First-principles data

DFT-PBEsol predicts that Mg₂Sb₂O₇ (C2/m) has a mean electronic relative permittivity of 3.540 and a long-wavelength refractive index (mean over directions) of 1.881.
v2-sregTM predicts that TiMnCo₆ (P4/mmm) (+0.5% biaxial strain in the (001) plane) has a magnetic moment of 0.76 μB/atom.
When CdGeO3 (Pnma) is measured, a = 5.261, b = 7.426, c = 5.211 Å (diffraction, on the paper's own axes). When CdGeO3 (diopside type, C2/c) is measured, the density is 5.7 g/cm³ (direct density measurement). DFT-r2SCAN gives perovskite-type cadmium metagermanate a density of 7.480 g/cm³, a mean distance to the nearest neighbour of 1.975 Å, a lattice constant a of 5.290 Å, a lattice constant b of 7.465 Å, a lattice constant c of 5.240 Å and a mean distance from the Ge site to its 6 nearest neighbours of 1.919 Å.
DFT-HSE06 predicts that Rb₂Al₂BiAsH₂ (Pm) (-0.8% uniaxial strain along [010]) has a volume of 26.0 Å³/atom.
Experimentally, In2Ge2O7 (C2/m) has a = 6.647, b = 8.773, c = 4.918 Å (300 K, X-ray diffraction, on the paper's own axes). DFT-PBEsol predicts that thortveitite-type indium germanate has a lattice constant a of 6.658 Å, a lattice constant b of 8.869 Å, a lattice constant c of 4.961 Å, a density of 5.645 g/cm³ and a β of the conventional cell of 102.1 °.
DFT-PBEsol predicts that Co₂PtNi (Amm2) (-3% biaxial strain in the (100) plane) has a longest distance from Ni to its first shell of neighbours of 2.558 Å.
DFT-PBEsol predicts that MgBePb₄S₆ (Cm) has a hole mass (harmonic mean over directions) of 0.515 m_e.
rSCAN predicts that NiCu (C2) has a density of states within about 0.2 eV of the Fermi level of 0.819 states/eV per atom and a largest spin moment on one atom of 0.431 μB.
DFT-PBEsol predicts that MgLa4Ag2Zn (R-3m) (-0.5% uniaxial strain along [0001]) has a volume of 26.8 Å³/atom.
rVV10 predicts that VPtSe₂Te₂ (P3̄m1) (on the lattice of TaPtSe2Te2) has a density of states within about 0.2 eV of the Fermi level of 0.538 states/eV per atom, a spin polarisation near the Fermi level of 73.52 %, a shear modulus (Hill average) of 12.81 GPa, a Young's modulus (Hill average) of 33.48 GPa, an elastic constant C11 of 86.35 GPa and an elastic constant C12 of 44.38 GPa.
DFT-PBEsol predicts that K₂IrBr₅ (P4/mmm) has a formation energy of -1.07 eV/atom.
DFT-PBEsol gives ruthenium monoboride (RuB) (P6̄m2) a density of states within about 0.2 eV of the Fermi level of 0.269 states/eV per atom and a mean Fermi velocity of 6.717 10⁵ m/s.
DFT-r2SCAN gives Zr₃Ni₄Si₃Ge (Imm2) (-2% biaxial strain in the (001) plane) a longest distance from Ge to its first shell of neighbours of 2.790 Å and a strain normal to the (001) plane of 1.430 %.
HISS+SOC predicts that L12 ZrIr3 (Pm-3m) (at 2 GPa) has an elastic constant C44 of 250.4 GPa, a Poisson's ratio (Hill average) of 0.242, a longitudinal speed of sound in a polycrystal of 5.655 km/s, a transverse speed of sound in a polycrystal of 3.298 km/s and an elastic Debye temperature of 441.0 K.
mBEEF gives La₂FeIr₄Sn₃ (P4̄m2) a magnetic moment of 0.29 μB/atom.
PBEsol+SOC predicts that CaFeTeO₆ (P312) (spins up-up-down) has a magnetic moment of 0.07 μB/atom.